DFT results

Formula; Space group; Case; Functional; Remark; Result; measured
CdCrF6; R-3; -; r²SCAN; doubtful; lattice constant a 5.119 Å; a = 5.14, c = 14.075 Å (diffraction)
ZrW2; P63/mmc, #194; fixed TiW2 cell; PBEsol; -; bulk modulus 294 GPa; -
LiY2RuO6; C2/m, #12; at a pressure of 20 GPa; r²SCAN; -; volume 10 Å³ per atom; -
ZrMo2O8; P-3m1, #164; +2% strain along [11-20], no Poisson relaxation; rev-vdW-DF2; -; "energy relative to the unstrained cell 1.832 meV/atom; uniaxial stress, positive in tension 2.237 GPa"; -
Sn3Hg3S2Te4; Pm, #6; -; HSE06; -; calculated band gap 0.0 eV; -
Ir2Ta; Pnma, #62; -; r²SCAN; -; volume 15 Å³ per atom; -
GdTlS2; R-3m; -; HSE06; -; formation energy -1.6 eV per atom; -
PbSbSe2I; C2/m, #12; at a pressure of 3 GPa; r²SCAN; -; calculated smallest direct gap 1.211 eV; -
TaW4Cr4; I4/mmm, #139; at a pressure of 12 GPa; PBEsol; -; volume 13 Å³ per atom; -
Pb2NbN3; C2/c, #15; -; HSE03; -; calculated smallest direct gap 1.923 eV; -
Co3Ru3Al5Ge; Cmm2; -; PBEsol+SOC; -; density of states within about 0.4 eV of the Fermi level 0.538 states/eV per atom; -
MnCo3; R-3m; -; WC; -; "density of states within about 0.4 eV of the Fermi level 1.744 states/eV per atom; spin polarisation near the Fermi level -19.87 %; largest spin moment on one atom 2.739 μB"; Co0.75Mn0.25 (alloy, Fm-3m): ordered moment 0.6 μB (for Co, average moment)
Ru5Co3PtNi; P4mm; -; MACE-MPA-0 (machine-learned potential); -; volume 13 Å³ per atom; -
Cu3Sc3SiSe8; P-4, #81; fixed Cu3Ga3SiSe8 cell; r²SCAN; -; calculated smallest direct gap 1.660 eV; -
InAl3P4; P3m1, #156; -; rev-vdW-DF2; -; formation energy -0.5 eV per atom; -
alpha-MnSO4; -; -; r²SCAN; -; mean electron effective mass 1.65 electron masses; -
InAl2C; P63/mmc, #194; -; HSEsol; -; density of states within about 0.2 eV of the Fermi level 0.116 states/eV per atom; -
Fe6PbSi; R-3m, #166; -; PBEsol; -; net magnetic moment 1.4 μB per atom; -
Li2AgF3; P-3m1, #164; at a pressure of 6 GPa; LDA; -; "onset of strong absorption (10 per μm) 3.853 eV; reflectance at 589 nm 9.689 %; refractive index at 589 nm 1.904; extinction coefficient at 589 nm 0.000; refractive index at 193 nm 1.309; extinction coefficient at 193 nm 0.676"; -
AgAuGa2S4; P2221, #17; -; PBEsol; -; formation energy -0.4 eV per atom; -
ZrCoCu4; F-43m, #216; -; WC; doubtful: it includes the strain energy of another functional's geometry; formation energy -0.1 eV per atom; -
CsMnBiCl6; P312, #149; -; r²SCAN; -; volume 35 Å³ per atom; -
Hf2CAs; P63/mmc, #194; +2% (0001) biaxial strain; r²SCAN; -; strain normal to the (0001) plane -1.284 %; -
MnFe2Co4Ni2; P3m1, #156; -; rVV10; doubtful: it includes the strain energy of another functional's geometry; formation energy 0.1 eV per atom; -
MgPb2ZnTe4; R3m; -; MACE-MPA-0 (machine-learned potential); -; formation energy -0.4 eV per atom; -
CTe2; P42/mnm, #136; at a pressure of 2 GPa; rSCAN; doubtful: the gap is so narrow that the bands may be crossed or inverted; calculated smallest direct gap 1.218 eV; -
Tl2YBiS4; Cmmm; P2/m order with 62% unlike pairs; PBEsol; -; calculated band gap 0.0 eV; -
α-Fe2O3; -; at a pressure of 5 GPa; r²SCAN+rVV10; doubtful: the run may have ended in a false, metastable or unconverged electronic or spin state; "density of states within about 0.2 eV of the Fermi level 0.956 states/eV per atom; spin polarisation near the Fermi level -34.90 %; largest spin moment on one atom 2.808 μB"; Fe2O3 (α, corundum, R-3c) at ambient pressure: ordered moment 5 μB (for Fe)
Ba4PtLi; C2/m, #12; -; PBEsol; -; density of states within about 0.2 eV of the Fermi level 0.857 states/eV per atom; -
BiO2; I41/amd, #141; -; rSCAN; doubtful: it includes the strain energy of another functional's geometry; formation energy -1.1 eV per atom; -
Zr2CoNi; Amm2, #38; -3% strain along [001], no Poisson relaxation; TPSS; -; "density of states within about 0.2 eV of the Fermi level 0.822 states/eV per atom; mean Fermi velocity 3.109 10⁵ m/s"; -
MnO2; Pnnm; -; LDA+U; -; calculated band gap 0.5 eV; MnO2 (β, P42/mnm): band gap 0.26 eV